First-principles data

Crystal	Symmetry	System	Theory	Remark	Result	observed
CsPbCl2Br	P4/mbm	-	DFT-HSE06	-	theoretical band-gap energy 2.7 eV	CsPbCl2Br (alloy, Pnma): band gap = 2.88 eV
ScHf4N4	I4/m	neutral N vacancy, 36-atom cell, from the pure elements	DFT-r2SCAN	doubtful	defect formation energy 4.0 eV	-
KLiZnTe2	C2/m	(100) surface, 12.0 Å film	DFT (LDA)	doubtful: it includes the strain energy of another functional's geometry	E_surf 0.4 J/m^2	-
Au6Ag5Cu	Immm	(001) surface, 12.1 Å film	DFT (LDA)	-	vacuum work function 4.9 eV	-
CaLa2CSn	P4/mmm	-	DFT-HSE06	-	density of states N(E) averaged over approximately E_F ± 0.4 eV 0.167 states/eV per atom	-
BeCu2Cl4	I-42m	neutral Cu interstitial, 35-atom cell	optB86b-vdW	-	total spin magnetic moment of the cell 0.954 μ_B; maximum site-projected spin moment 0.150 μ_B	-
hexagonal YH3O3 (0001)	P63/m	d_slab = 7.0 Å	vdW-DF3-opt1	doubtful: it includes the strain energy of another functional's geometry	E_surf 0.8 J/m^2	-
PrLiIn5	P4/mmm	-	HSE12s	-	density of states N(E) averaged over approximately E_F ± 0.4 eV 0.330 states/eV per atom; spin polarization around the Fermi energy -3.64 %; maximum site-projected spin moment 2.039 μ_B	-
MgPb3S2Se2	R-3m	(10-10) surface, 4.7 Å film	DFT-PBEsol	-	E_surf 0.3 J/m^2	-
Ta3NbCo12	P-6m2	neutral cobalt antisite on the tantalum site (site 2 of 2), 48-atom simulation cell, with respect to the elemental phases	DFT-r2SCAN	doubtful: it includes the strain energy of another functional's geometry	defect formation energy 0.0 eV	-
In5Sn	R32	-	DFT-PBEsol	-	K_0 45 GPa	-
ScAuGa	P31m	Ni substituting for Au (next to 6 Ga and 3 Sc), 1 in 9	DFT-PBEsol	-	density of states N(E) averaged over approximately E_F ± 0.4 eV 0.348 states/eV per atom	-
CdBe2SeS2	Cc	-	PET-OMAD-S (machine-learned potential)	-	K_0 74 GPa	-
MgCd3Sn2O6	Pm	antimony incorporated on the tin sublattice (site 2 of 2), sublattice concentration 1/8	HSE06+D3(BJ)	-	theoretical maximum bandgap in the neighbourhood of the Fermi energy 0.769 eV; theoretical energy gap between occupied and unoccupied states 0.000 eV	-
Ca3Y3AgS8	R-3m	neutral vacant yttrium site, 30-atom simulation cell, with respect to the elemental phases	DFT-r2SCAN	-	defect formation energy 6.3 eV	-
Y2Co3Ge	R-3m	neutral carbon interstitial, 24 atoms per supercell	DFT-HSE06	-	spin polarization around the Fermi energy 7.32 %; total spin magnetic moment of the cell 14.91 μ_B; maximum site-projected spin moment 1.740 μ_B	-